Computed values

BEEF-vdW gives cubic lanthanum sesquioxide in Ia-3 a mean atomic volume of 18.8 A^3/atom. Experiment gives it a volume of 18.62 Å³/atom (diffraction).